DFT results

| compound | symmetry | theory | volume [Å³/atom] | measured |
|---|---|---|---|---|
| W | Im-3m | LDA | 15.4 | volume 15.85 Å³/atom (diffraction) |
| zirconium gallium nitride (Zr3GaN) | Cmcm | PBEsol | 16.7 | - |